First-principles data

CdMg$_{2}$O$_{3}$ in Immm by DFT (PBE) -> average volume per atom 11.1 Å3/atom
Ag$_{2}$Cu$_{3}$Pt in Cm by PET-OMAD-S (machine-learned potential) -> compression modulus 155 GPa
N$_{5}$Ta$_{3}$ in Imm2, under biaxial strain of -3% in the (001) plane by PET-OMAD-S+D3(BJ) (machine-learned potential) -> average volume per atom 10.6 Å3/atom [experiment: unstrained N5Ta3 (Cmcm): volume = 12.82 Å³/atom (diffraction)]
CoLa$_{2}$O$_{6}$Tl in P2$_{1}$/c by PBE+U -> E$_{f}$ -2.50 eV/atom
CuNi in P-6m2 by DFT-LDA (remark: doubtful) -> DOS near E$_{F}$ (about ±0.2 eV) 0.772 states/eV per atom
Au by TPSS -> elastic stiffness constant C$_{44}$ 40.73 GPa, Voigt-Reuss-Hill Poisson ratio ν$_{VRH}$ 0.428, polycrystalline P-wave velocity 3.371 km/s, transverse sound velocity v$_{t}$ of the polycrystalline aggregate 1.196 km/s, Debye temperature from elastic wave velocities 156.0 K [experiment: C44 = 42 GPa (fcc), Poisson's ratio = 0.42, longitudinal speed of sound = 3.25 km/s (polycrystal), transverse speed of sound = 1.2 km/s (approximate), Debye temperature = 170 K (3-layer polytype, calorimetric, Debye curve fitted where Cm = half of 3R)]
Nb$_{3}$Sb$_{2}$Ta$_{3}$ in Pmm2 by PET-OMat-S (machine-learned potential) (remark: without LO-TO splitting) -> ω$_{max}$(Γ) 224 1/cm
CuBiO2 in P4mm by DFT (PBE) -> DOS near E$_{F}$ (about ±0.2 eV) 0.201 states/eV per atom, mean carrier speed at the Fermi energy 4.989 10⁵ m/s, Voigt–Reuss–Hill shear modulus 16.30 GPa, Young's modulus (Voigt–Reuss–Hill average) 43.85 GPa, elastic stiffness constant C$_{11}$ 112.4 GPa, elastic stiffness constant C$_{12}$ 79.80 GPa
rock-salt ZnO in Fm-3m, +2% uniaxial strain along [110] by r2SCAN meta-GGA -> energy difference ΔE with respect to the unstrained lattice 2.039 meV atom⁻¹, applied uniaxial stress (σ > 0 for tension) 3.807 GPa
MoO3, sheet, -1.2% biaxial strain in its plane by DFT (PBEsol) -> electron affinity χ 6.96 eV
C$_{3}$Ge in P-4m2 by rev-vdW-DF2 -> elastic stiffness constant C$_{33}$ 590.5 GPa, elastic stiffness constant C$_{44}$ 252.1 GPa, Voigt-Reuss-Hill Poisson ratio ν$_{VRH}$ 0.149, Vickers hardness predicted by an empirical model 34.26 GPa, polycrystalline P-wave velocity 10.33 km/s, transverse sound velocity v$_{t}$ of the polycrystalline aggregate 6.634 km/s
FeLiO$_{4}$Sb in Imma by PBE+U -> largest local spin magnetic moment μ$_{spin}$ 3.750 μ_B
O$_{8}$Sn$_{3}$V$_{2}$, 2D slab, +3.6% in-plane biaxial strain by DFT (PBEsol) -> directionally averaged hole effective mass (harmonic mean) 1.401 m0
S$_{3}$SeW$_{2}$ in P3m1, +1% uniaxial deformation along [11-20] by DFT (PBE) (remark: doubtful: it includes the strain energy of another functional's geometry) -> energy difference ΔE with respect to the unstrained lattice -1.691 meV atom⁻¹
CoFePt$_{2}$ in I-4m2 by AM05 (remark: doubtful: it includes the strain energy of another functional's geometry) -> E$_{f}$ -0.09 eV/atom
GeS$_{2}$SiZr$_{2}$ in P-4m2 by BLYP (remark: doubtful) -> Voigt–Reuss–Hill shear modulus 70.75 GPa, Young's modulus (Voigt–Reuss–Hill average) 173.7 GPa, elastic stiffness constant C$_{11}$ 205.3 GPa, elastic stiffness constant C$_{12}$ 56.09 GPa, elastic stiffness constant C$_{13}$ 64.75 GPa, elastic stiffness constant C$_{33}$ 176.9 GPa